{"compound": "TiMoS2Te2", "space_group": "P3m1, #156", "system": "[11-20], [0001] shear strain component = +4.5%", "method": "SCAN+rVV10", "density of states within about 0.2 eV of the Fermi energy [states/eV per atom]": 0.246, "total energy per atom referenced to zero strain [meV atom⁻¹]": 0.721, "τ [GPa]": 0.234}
{"compound": "MgCd4Hg3Te8", "space_group": "P3m1, #156", "method": "PET-MAD-S 1.6+D3(BJ) (machine-learned potential)", "lowest Γ-point phonon frequency excluding acoustic modes (imaginary reported as negative) [cm-1]": 12.82, "mean phonon thermal conductivity κph at a temperature of 300 K [W/mK]": 1.489, "in-plane (⊥ c) lattice thermal conductivity at 300 K [W/mK]": 1.602, "lattice thermal conductivity parallel to c (300 K) [W/mK]": 1.264, "isotropic average of the lattice thermal conductivity tensor at 300 K in the absence of isotopic disorder [W/mK]": 1.499}
{"compound": "BaLaSn2Ge2", "space_group": "P-3m1, #164", "method": "PBEsol", "calculated Eg [eV]": 0.00}
{"compound": "rhombohedral LaAlO3", "space_group": "R-3c", "system": "+2.25% shear strain between [1-100] and [11-20]", "method": "r²SCAN", "total energy per atom referenced to zero strain [meV atom⁻¹]": 1.859, "τ [GPa]": 2.714}
{"compound": "Ca2PBr", "space_group": "R-3m", "system": "on the lattice of Ca2PI", "method": "HSE06@PBE", "calculated minimum vertical band gap [eV]": 2.564}
{"compound": "KTlI2", "space_group": "R3m", "method": "PBEsol", "volume [Å³/atom]": 42.3}
{"compound": "Na8Se3O", "space_group": "Pm-3m, #221", "method": "PET-OMAD-S (machine-learned potential)", "arithmetic mean of the Voigt and Reuss shear moduli [GPa]": 13.42, "Hill Young's modulus EH [GPa]": 34.49, "highest Gamma-point phonon wavenumber of the calculated cell [cm-1]": 249.4, "polycrystalline Poisson's ratio ν (Hill average)": 0.286, "aggregate compressional wave velocity VP [km/s]": 4.105, "transverse wave speed cT in a polycrystalline solid [km/s]": 2.249}
{"compound": "L21 Co2FeAl", "system": "(001) plane strained biaxially by -3%, remaining dimensions unchanged", "method": "rMS-RPBEl", "density of states within about 0.2 eV of the Fermi energy [states/eV per atom]": 0.197, "average electron speed at the Fermi level [10⁵ m/s]": 7.664, "degree of spin polarisation around EF [%]": 99.20, "maximum atom-resolved spin moment [Bohr magnetons]": 2.759, "expt.": "CoFe0.5Al0.5 (Pm-3m): ordered moment = 2.68 μB (film, 10 nm, for Fe, 300 K, XMCD sum rules)"}
{"compound": "Ir4Sb4Se3S", "space_group": "R3", "method": "PBEsol", "remark": "without LO-TO splitting", "highest Γ-point phonon frequency [cm-1]": 324}
{"compound": "La3Zn2Ga", "space_group": "P4/mmm, #123", "system": "(100) plane strained biaxially by +0.75%", "method": "r²SCAN+SOC", "density of states within about 0.2 eV of the Fermi energy [states/eV per atom]": 1.031, "total energy per atom referenced to zero strain [meV atom⁻¹]": 0.565, "mean in-plane stress (negative in compression) [GPa]": 0.489}
{"compound": "Fe3GaSi2", "space_group": "P6/mmm", "system": "-0.8% biaxial strain in the (0001) plane", "method": "HSE03", "volume [Å³/atom]": 13.9}
{"compound": "Ba2CoAuN", "space_group": "P4/mmm", "system": "at 3 GPa", "method": "HSE06", "density of states within about 0.2 eV of the Fermi energy [states/eV per atom]": 0.362}
{"compound": "HfTi2SSe5", "space_group": "P3m1, #156", "method": "rVV10", "density of states within about 0.2 eV of the Fermi energy [states/eV per atom]": 0.234}
{"compound": "NbRh", "space_group": "P4/mmm, #123", "system": "[100], [001] shear strain component = +1.2%", "method": "LDA", "density of states within about 0.2 eV of the Fermi energy [states/eV per atom]": 0.831, "average electron speed at the Fermi level [10⁵ m/s]": 5.995}
{"compound": "CuAlSe2", "space_group": "P42/m, #84", "method": "PET-OMat-S+D3(BJ) (machine-learned potential)", "volume [Å³/atom]": 23.6, "expt.": "CuAlSe2 (I-42d): volume = 21.54 Å³/atom (diffraction)"}
{"compound": "Sc4AsP2Te", "space_group": "Cmmm", "method": "PBEsol", "volume [Å³/atom]": 20.0}
{"compound": "NiAl4Pb", "space_group": "P4/mmm, #123", "method": "r²SCAN", "density of states within about 0.2 eV of the Fermi energy [states/eV per atom]": 0.338}
{"compound": "SrPb5Te6", "space_group": "C2/m, #12", "system": "pressurized to 1.5 GPa", "method": "HSE06", "calculated minimum vertical band gap [eV]": 1.488}
{"compound": "Zr2TiSi6", "space_group": "C222, #21", "method": "PBEsol+SOC", "remark": "doubtful: it includes the strain energy of another functional's geometry", "ΔHf [eV/atom]": -0.61}
{"compound": "ordered Ta0.25Nb0.75C", "space_group": "Pm-3m, #221", "method": "r²SCAN-L", "volume [Å³/atom]": 11.3}
{"compound": "ScInAu2O6", "space_group": "P2/m, #10", "method": "SevenNet-0 (machine-learned potential)", "ΔHf [eV/atom]": -1.34}
{"compound": "Co3IrGeSi3", "space_group": "R3, #146", "method": "r²SCAN+rVV10", "volume [Å³/atom]": 11.6}
{"compound": "TaWMoC3", "space_group": "R3, #146", "method": "PET-OMAD-S (machine-learned potential)", "arithmetic mean of the Voigt and Reuss shear moduli [GPa]": 205.5, "Hill Young's modulus EH [GPa]": 508.5, "elastic stiffness c11 [GPa]": 557.3, "elastic stiffness c12 [GPa]": 169.5, "elastic stiffness c13 [GPa]": 181.0, "elastic stiffness c33 [GPa]": 751.9}
{"compound": "Be3Hg2ZnS6", "space_group": "P3m1", "method": "TASK", "calculated Eg [eV]": 1.07}